{"formula": "orthorhombic SnSe", "sg": "Pnma", "xc": "r²SCAN", "high-frequency relative permittivity": 15.03, "observed": "electronic permittivity = 16 (single crystal, along c, 295 K, far-infrared reflectance)"}
{"formula": "MgNi4O8", "sg": "R-3m", "xc": "HSE06, on the structure from r2SCAN+U", "high-frequency relative permittivity": 6.60}
{"formula": "Ba2LaSbO6", "sg": "R-3", "xc": "HSE06", "high-frequency relative permittivity": 3.84, "min ω_opt(Γ) [cm-1]": 37, "highest Γ-point phonon frequency including LO–TO splitting [cm-1]": 734}
{"formula": "triclinic bismuth molybdenum oxide (Bi14MoO24)", "sg": "P1", "xc": "r²SCAN", "high-frequency relative permittivity": 5.18, "min ω_opt(Γ) [cm-1]": 23, "highest Γ-point phonon frequency including LO–TO splitting [cm-1]": 899}
{"formula": "tetragonal Cd3SiO5", "sg": "P4/nmm", "xc": "r²SCAN", "high-frequency relative permittivity": 4.03, "min ω_opt(Γ) [cm-1]": 44, "highest Γ-point phonon frequency including LO–TO splitting [cm-1]": 1012}
{"formula": "triclinic Sr2P2O7", "sg": "P-1", "xc": "HSE06", "high-frequency relative permittivity": 2.58, "min ω_opt(Γ) [cm-1]": 42, "highest Γ-point phonon frequency including LO–TO splitting [cm-1]": 1233}
{"formula": "AcNbO4", "sg": "I41/a", "xc": "r²SCAN", "high-frequency relative permittivity": 4.02, "min ω_opt(Γ) [cm-1]": 80, "highest Γ-point phonon frequency including LO–TO splitting [cm-1]": 821}
{"formula": "CuMg2AlSe4", "sg": "Pmn21", "xc": "r²SCAN", "high-frequency relative permittivity": 5.36, "min ω_opt(Γ) [cm-1]": 50, "highest Γ-point phonon frequency including LO–TO splitting [cm-1]": 378}